Benchmark for AgPO3 (P21/c)

Volume
- calculated, r²SCAN: 13.22 Å³/atom
- calculated, r2SCAN+rVV10: 12.88 Å³/atom
- measured: 13.11 Å³/atom (diffraction)